Computed values

AlCTi₂ MAX phase (space group P6₃/mmc, #194), (101̄1) face | r2SCAN meta-GGA | surface energy 2.26 J/m2
Ac₃InS₆ (actinium indium sulfide) (space group Cmc2₁, #36) | r2SCAN+rVV10 | magnetic moment 0.00 μB/atom
GeS₃Sn (space group P2₁/c, #14) | r2SCAN+rVV10 | volume 24.5 Å³/atom [experiment: volume 24.47 Å³/atom (diffraction)]
Gd₃ScO₆ (gadolinium scandium oxide) (space group Cmc2₁, #36), (310) face | r2SCAN+rVV10 | surface energy 1.36 J/m2
monoclinic GdKO₈W₂ | r2SCAN+U | lowest optical vibration at Γ 76 cm⁻¹
CuZn2TeO6 (space group Ibca) | r2SCAN+U | magnetic moment 0.00 μB/atom
TlCu₅V₃O₁₃ (thallium copper vanadium oxide) (space group P1̄, #2) | r2SCAN+U (remark: without scattering by spins) | lattice thermal conductivity along a at 300 K by the Boltzmann equation in r2SCAN+U 1.18 W/(m K) | lattice thermal conductivity along b at 300 K by the Boltzmann equation in r2SCAN+U 1.54 W/(m K) | lattice thermal conductivity along c at 300 K by the Boltzmann equation in r2SCAN+U 0.79 W/(m K) | lattice thermal conductivity in its best direction at 300 K by the Boltzmann equation in r2SCAN+U 1.54 W/(m K) | mean lattice thermal conductivity with one isotope of each element at 300 K by the Boltzmann equation in r2SCAN+U 1.16 W/(m K)
CsK₂Ag₃As₂ (cesium potassium silver arsenide) (space group R3̄m, #166) | r2SCAN+rVV10 | density 5.05 g/cm³ | energy above competing phases -22 meV/atom | cohesive energy 2.73 eV/atom
Nd2Ta3Si4 (space group P21/c) | r2SCAN meta-GGA | shear modulus 97 GPa | Young's modulus 239 GPa
ZnRuO4 (space group P2/c) | Meep, on r2SCAN with the gap of HSE06 | contrast of the mask's dense lines 100 % | mask's difference in best focus between two pitches 9.6 nm
HgBeTe₂ (mercury beryllium telluride) (space group I4̄2d, #122) | r2SCAN, harmonic | lowest optical phonon at Γ (negative if imaginary) by r2SCAN 33 cm⁻¹ | highest phonon at Γ without the LO shift by r2SCAN 445 cm⁻¹ | lowest phonon among the waves that double the cell (negative if imaginary) by r2SCAN 27 cm⁻¹ | most imaginary phonon (negative, or 0 if there is none) by r2SCAN 0 cm⁻¹ | top of the phonon spectrum by r2SCAN 445 cm⁻¹ | mean phonon frequency by r2SCAN 173 cm⁻¹
Ba₂La₂O₁₂W₂Zn (space group R3̄, #148) | r2SCAN meta-GGA | shear modulus 53 GPa | Young's modulus 138 GPa